First-principles data

| crystal | space group | case | functional | formation energy from the elements [eV/atom] | experiment |
|---|---|---|---|---|---|
| Cu2In6O5Br5 | Cmcm | - | DFT (r2SCAN) | -1.2 | - |
| BaRu$_{2}$O$_{6}$ | P-31m, #162 | - | DFT (r2SCAN) | -1.7 | - |
| Na$_{2}$Li$_{2}$B$_{2}$O$_{5}$ | Cmcm, #63 | - | DFT (r2SCAN) | -2.4 | - |
| WSiC$_{2}$ | P6$_{3}$mc, #186 | - | DFT (r2SCAN) | 0.2 | - |
| Sn$_{3}$As$_{3}$P | I2$_{1}$3, #199 | - | hybrid DFT (HSE06) | 0.0 | - |
| In$_{4}$Ta$_{4}$MoSe$_{10}$ | P-3m1, #164 | - | rev-vdW-DF2 | -0.6 | - |
| Ge$_{2}$Mo$_{2}$N$_{5}$ | P6$_{3}$/mmc, #194 | - | DFT (r2SCAN) | -0.3 | - |
| HfTaMo2C4 | R-3m | - | DFT (r2SCAN) | -0.4 | - |
| Bi$_{2}$OSe$_{2}$ | P4/nmm, #129 | - | optB86b-vdW | -0.7 | - |
| YZr$_{2}$N$_{3}$ | P4/mmm, #123 | - | DFT (r2SCAN) | -1.9 | - |
| Cd$_{2}$SiTe$_{2}$Se$_{2}$ | C2, #5 | - | r2SCAN+rVV10 | -0.5 | - |
| DySc$_{2}$Ta$_{3}$N$_{6}$ | P6$_{3}$/mcm, #193 | - | DFT (r2SCAN) | -1.8 | - |
| RhIr3S6 | P-1 | - | hybrid DFT (HSE06) | -0.6 | - |
| AgBi$_{2}$I$_{7}$ | P-1, #2 | - | r2SCAN+rVV10 | -0.4 | - |
| InGaSe3 | P61 | - | r2SCAN+rVV10 | -0.7 | - |
| TiSiO4 | Cmcm | - | hybrid DFT (HSE06) | -2.9 | - |
| Nb$_{6}$GaGe | Pm-3, #200 | - | DFT (r2SCAN) | -0.3 | - |
| Mo$_{4}$P$_{3}$Te$_{2}$ | R-3m, #166 | - | r2SCAN+D4 | -0.5 | - |
| iron(III) arsenate | Cmmm, #65 | - | hybrid DFT (HSE06) | -1.4 | FeAsO4 (P21/c): formation enthalpy -899 kJ/mol (298.15 K, calorimetry) |
| MgAu$_{4}$Zn$_{3}$ | R3, #146 | - | DFT (r2SCAN) | -0.3 | - |
| Fe2AlS4 | Fd-3m | - | DFT (r2SCAN) | -0.7 | - |
| BaTi2O5 | C2 | - | DFT (r2SCAN) | -3.4 | - |
| Sr$_{2}$LaGaV$_{2}$O$_{9}$ | P-3m1, #164 | without spin polarization | DFT (r2SCAN) | -3.0 | - |
| ZnTi5B4N | Pmmm, orthorhombic | - | DFT (r2SCAN) | -1.0 | - |